| Crystal | Symmetry | Case | Functional | Result | experiment |
|---|---|---|---|---|---|
| monoclinic InGa2Sb3 | Cm | Cm-type order, 44% pairs of dissimilar atoms | GGA-PBEsol | formation energy from the elements -0.09 eV per atom | - |
| tetragonal In2GaAs3 | I-4m2 | - | GGA-PBEsol | lattice parameter a 4.204 Å; unit-cell parameter c 17.88 Å; volumetric mass density 5.507 g cm⁻³; mean nearest-neighbor separation 2.555 Å; d_min(As–first shell) 2.493 Å; first-shell As bond distance (max.) 2.624 Å | - |
| trigonal FeMo2 | P-3m1 | P-3m1-type order, 42% pairs of dissimilar atoms | GGA-PBE | electronic density of states near the Fermi level (within about 0.4 eV) 0.868 states/eV per atom; spin polarisation of the electronic states near the Fermi level 10.77 %; maximum site-projected spin moment 2.210 Bohr magnetons | - |
| GeBi2S2Te2 | Imm2 | - | rev-vdW-DF2 | calculated VBM–CBM gap 0.00 eV | - |
| monoclinic Sn2PbSi5 | Cm | - | MACE-MPA-0 (machine-learned potential) | lowest ω_opt(Γ) (< 0 if imaginary) 45.99 1/cm | - |
| tetragonal Rb2SnBrClI4 | I4mm | - | GGA-PBEsol | atomic volume 38.6 Å^3/atom | - |
| cubic TiC | - | at 6 GPa | MEAM (force field) | atomic volume 10.5 Å^3/atom | TiC (Fm-3m) at ambient pressure: volume = 10.13 Å³/atom (diffraction) |
| B1 HfN | - | - | DFT-LDA | formation energy from the elements -2.27 eV per atom | formation enthalpy = -88.24 kcal/mol, or -1.913 eV/atom (cubic) |
| monoclinic Na2CO3 | - | (010) plane strained biaxially by +2% | r²SCAN | strain energy 2.489 meV atom⁻¹; average in-plane stress (tensile positive) 1.790 GPa | - |
| triclinic KLi2AuO2 | P1 | - | GGA-PBE | formation energy from the elements -1.22 eV per atom | - |
| GaInO3 | R32 | - | r²SCAN | calculated VBM–CBM gap 2.32 eV | GaInO3 (β-Ga2O3 type, C2/m): band gap = 3.3 eV (approximate) |
| trigonal CdPbTe2 | P3m1 | - | RPBE | atomic volume 44.0 Å^3/atom | - |